Calculated properties

half-Heusler TaIrGe; r²SCAN; lattice constant a: 5.984 Å; density: 13.82 g/cm³; mean distance to the nearest neighbour: 2.591 Å; shortest distance from Ge to its first shell of neighbours: 2.591 Å; longest distance from Ge to its first shell of neighbours: 2.591 Å; vs experiment: a = 5.966 Å (cubic half-Heusler (LiAlSi-type), powder XRD)
Ag2CdSiS4 (#31), -1.2% biaxial strain parallel to (010); r²SCAN; lattice constant a: 7.557 Å; lattice constant b: 7.149 Å; lattice constant c: 6.527 Å; density: 4.563 g/cm³; mean distance to the nearest neighbour: 2.278 Å; shortest distance from Si to its first shell of neighbours: 2.125 Å; vs experiment: Ag2CdSiS4 (Pmn21): a = 7.957 Å (single crystal, 294 K, single-crystal X-ray diffraction, on the paper's own axes)
Al2B3N5 (#119), external pressure of 4 GPa; r²SCAN; lattice constant a: 2.730 Å; lattice constant c: 20.00 Å; density: 3.485 g/cm³; mean distance to the nearest neighbour: 1.674 Å; shortest distance from N to its first shell of neighbours: 1.615 Å; longest distance from N to its first shell of neighbours: 1.810 Å
Cl (elemental chlorine) (#14), external pressure of 4.5 GPa; r2SCAN+D3(BJ); lattice constant a: 3.580 Å; lattice constant b: 3.723 Å; lattice constant c: 7.087 Å; density: 2.725 g/cm³; mean distance to the nearest neighbour: 2.019 Å; shortest distance from Cl to its first shell of neighbours: 2.019 Å; vs experiment: Cl2 (orthorhombic, Cmce) at ambient pressure: density 2030 kg/m³
ordered Sn0.125Si0.875 (#115), +2.4% biaxial strain parallel to (001); r²SCAN; lattice constant a: 4.034 Å; lattice constant c: 10.98 Å; density: 2.929 g/cm³; mean distance to the nearest neighbour: 2.420 Å; shortest distance from Si to its first shell of neighbours: 2.396 Å; longest distance from Si to its first shell of neighbours: 2.561 Å
Pb3SSe2 (#12); r²SCAN; lattice constant a: 22.45 Å; lattice constant b: 4.321 Å; lattice constant c: 7.482 Å; density: 7.877 g/cm³; mean distance to the nearest neighbour: 3.034 Å; β of the conventional cell: 109.4 °
Sr-La-Au compound SrLaAu4 (#65); r²SCAN; lattice constant a: 4.740 Å; lattice constant c: 7.650 Å; density: 11.21 g/cm³; mean distance to the nearest neighbour: 2.947 Å; mean distance from Sr to its 14 nearest neighbours: 3.481 Å
Hf-Sn compound HfSn2 (#63), -2.25% biaxial strain parallel to (001); r²SCAN; lattice constant a: 4.038 Å; lattice constant b: 15.35 Å; lattice constant c: 4.293 Å; density: 10.38 g/cm³; mean distance to the nearest neighbour: 2.969 Å; shortest distance from Sn to its first shell of neighbours: 2.947 Å
RbAsCl3F (#1); PBEsol (remark: doubtful); lattice constant a: 5.114 Å; lattice constant b: 5.241 Å; lattice constant c: 7.891 Å; shortest distance from F to its first shell of neighbours: 1.763 Å; longest distance from F to its first shell of neighbours: 1.763 Å
Sr3Bi2Se6 (R-3m); r2SCAN+D3(BJ); lattice constant a: 4.295 Å; lattice constant c: 61.42 Å; density: 5.864 g/cm³; mean distance to the nearest neighbour: 3.007 Å; shortest distance from Sr to its first shell of neighbours: 3.078 Å; longest distance from Sr to its first shell of neighbours: 3.087 Å
MoWS4 (P-6m2); r2SCAN+D3(BJ); lattice constant a: 3.168 Å; lattice constant c: 12.38 Å; density: 6.298 g/cm³; mean distance to the nearest neighbour: 2.402 Å; mean distance from S to its 3 nearest neighbours: 2.402 Å
SiC (carborundum) (#136), +0.8% biaxial strain parallel to (001); r²SCAN; lattice constant a: 5.330 Å; lattice constant c: 3.068 Å; density: 3.056 g/cm³; mean distance to the nearest neighbour: 1.864 Å; shortest distance from Si to its first shell of neighbours: 1.864 Å; longest distance from Si to its first shell of neighbours: 1.916 Å; vs experiment: unstrained SiC (phase not stated): density 3.18 g/cm³ (fibre)
CaGa3Al (I4mm), at 4 GPa; r²SCAN; lattice constant a: 4.252 Å; lattice constant c: 10.54 Å; density: 4.813 g/cm³; mean distance to the nearest neighbour: 2.635 Å; shortest distance from Ga to its first shell of neighbours: 2.430 Å; longest distance from Ga to its first shell of neighbours: 2.562 Å
SrPtSiGe2 (#42); r²SCAN; lattice constant a: 6.308 Å; lattice constant b: 6.313 Å; lattice constant c: 9.961 Å; density: 7.636 g/cm³; mean distance to the nearest neighbour: 2.619 Å; mean distance from Ge to its 4 nearest neighbours: 2.586 Å
1T-NiTe2 (P-3m1); PBEsol; lattice constant a: 3.835 Å; lattice constant c: 5.127 Å; density: 7.981 g/cm³; mean distance to the nearest neighbour: 2.564 Å; mean distance from Ni to its 6 nearest neighbours: 2.564 Å; vs experiment: a = 3.869, c = 5.308 Å (melonite, cadmium iodide type), density 7.575 g/cm³ (melonite, X-ray density)
BiSb3Te6 (#160); r2SCAN+rVV10; lattice constant a: 4.312 Å; lattice constant c: 62.08 Å; density: 6.676 g/cm³; mean distance to the nearest neighbour: 3.047 Å
Mn-Fe-Ni compound Mn2Fe2Ni (#107), -0.5% uniaxial deformation along [001]; r²SCAN; lattice constant a: 2.673 Å; lattice constant c: 18.18 Å; density: 7.165 g/cm³; mean distance to the nearest neighbour: 2.532 Å; shortest distance from Fe to its first shell of neighbours: 2.451 Å; longest distance from Fe to its first shell of neighbours: 2.673 Å
YSi2 (P6/mmm), +2.4% uniaxial strain along [1-100]; r²SCAN; lattice constant a: 4.120 Å; lattice constant c: 4.010 Å; density: 4.217 g/cm³; mean distance to the nearest neighbour: 2.574 Å; shortest distance from Y to its first shell of neighbours: 3.047 Å; longest distance from Y to its first shell of neighbours: 3.158 Å; vs experiment: unstrained YSi2 (P6/mmm): a = 3.83, c = 4.14 Å (diffraction); unstrained YSi2 (hexagonal, P6/mmm): density 4.265 g/cm³ (X-ray)
La-Ni-Bi compound LaNiBi (#216); r²SCAN; lattice constant a: 6.705 Å; density: 8.958 g/cm³; mean distance to the nearest neighbour: 2.903 Å; mean distance from Ni to its 8 nearest neighbours: 2.903 Å
rhombohedral Sb (R-3m), +0.5% biaxial strain in the (11-20) plane; r²SCAN; lattice constant a: 4.354 Å; lattice constant c: 11.68 Å; density: 6.353 g/cm³; mean distance to the nearest neighbour: 2.921 Å; shortest distance from Sb to its first shell of neighbours: 2.921 Å; longest distance from Sb to its first shell of neighbours: 2.928 Å; vs experiment: unstrained Sb (R-3m): density 6.7 g/cm³ (cast); unstrained Sb (rhombohedral, R-3m): a = 4.307, c = 11.273 Å (hexagonal axes)
Cs2YbCl4 (cesium ytterbium chloride) (#139), +1.5% biaxial strain parallel to (001); PBEsol (remark: doubtful); lattice constant a: 5.346 Å; shortest distance from Cl to its first shell of neighbours: 2.655 Å; longest distance from Cl to its first shell of neighbours: 2.673 Å
ordered Sn0.25Ge0.75 (#115); r²SCAN; lattice constant a: 4.172 Å; lattice constant c: 5.926 Å; density: 5.418 g/cm³; mean distance to the nearest neighbour: 2.530 Å
Pt-Pd compound Pt2Pd (#139); r²SCAN; lattice constant a: 2.781 Å; lattice constant c: 11.74 Å; density: 18.16 g/cm³; mean distance to the nearest neighbour: 2.769 Å
La3AlO (lanthanum aluminum oxide) (#221); r²SCAN; lattice constant a: 5.039 Å; density: 5.967 g/cm³; mean distance to the nearest neighbour: 2.728 Å; shortest distance from O to its first shell of neighbours: 2.519 Å; longest distance from O to its first shell of neighbours: 2.519 Å; vs experiment: a = 5.032 Å (X-ray powder diffraction)
InGa3Al4P8 (indium gallium aluminum phosphide) (#160); r²SCAN; lattice constant a: 3.903 Å; lattice constant c: 76.61 Å; density: 3.350 g/cm³; mean distance to the nearest neighbour: 2.374 Å
Ti-W-Al compound Ti2WAl3 (#10); r²SCAN; lattice constant a: 4.038 Å; lattice constant b: 4.186 Å; lattice constant c: 5.902 Å; density: 6.386 g/cm³; mean distance to the nearest neighbour: 2.707 Å; mean distance from W to its 12 nearest neighbours: 2.793 Å
Ga2AlPAs2 (P3m1), +0.75% biaxial strain in the (0001) plane; r²SCAN; lattice constant a: 3.989 Å; lattice constant c: 9.665 Å; density: 4.329 g/cm³; mean distance to the nearest neighbour: 2.418 Å; shortest distance from Ga to its first shell of neighbours: 2.374 Å; longest distance from Ga to its first shell of neighbours: 2.449 Å
In2BiSbTe4 (#10); r²SCAN; lattice constant a: 7.821 Å; lattice constant b: 4.505 Å; lattice constant c: 7.902 Å; density: 6.761 g/cm³; mean distance to the nearest neighbour: 3.170 Å; β of the conventional cell: 109.1 °
LaRh2Zn3 (P6/mmm); r²SCAN; lattice constant a: 5.421 Å; lattice constant c: 4.110 Å; density: 8.586 g/cm³; mean distance to the nearest neighbour: 2.674 Å
Co-Zn compound Co3Zn (#187); r²SCAN; lattice constant a: 2.525 Å; lattice constant c: 8.216 Å; density: 8.866 g/cm³; mean distance to the nearest neighbour: 2.464 Å
BaSr3Cl4Br4 (#107); r²SCAN; lattice constant a: 7.295 Å; lattice constant c: 14.55 Å; density: 3.695 g/cm³; mean distance to the nearest neighbour: 3.119 Å
GaO (gallium(II) oxide) (#71), external pressure of 8 GPa; r²SCAN; lattice constant a: 3.166 Å; lattice constant b: 3.947 Å; lattice constant c: 8.052 Å; density: 5.658 g/cm³; mean distance to the nearest neighbour: 1.928 Å; shortest distance from O to its first shell of neighbours: 1.928 Å